Calculated properties

We ran DFT-PBEsol on SrLaRu in Cmcm and found that its density of states within about 0.2 eV of the Fermi level is 1.209 states/eV per atom, its shear modulus (Hill average) is 12.46 GPa, its Young's modulus (Hill average) is 33.15 GPa, its Poisson's ratio (Hill average) is 0.330, its longitudinal speed of sound in a polycrystal is 2.876 km/s and its transverse speed of sound in a polycrystal is 1.448 km/s.

We ran DFT (r2SCAN) on KInC2O6 in R-3, rhombohedral (ε_biax = +1.6% in the (0001) plane, all other strains zero) and found that its energy relative to the unstrained cell is 3.472 meV/atom and its mean in-plane stress, positive in tension is 2.554 GPa.

We ran DFT (LDA) on CdHgZn2Te4 in P3m1 and found that its hole mass (harmonic mean over directions) is 0.111 m_e.

When zinc blende CaO is calculated with DFT (LDA) (remark: without LO-TO splitting), the highest zone-center phonon is 404 cm⁻¹. In experiments on CaO (Fm-3m), the highest zone-centre phonon is 295 cm⁻¹ (infrared dielectric response).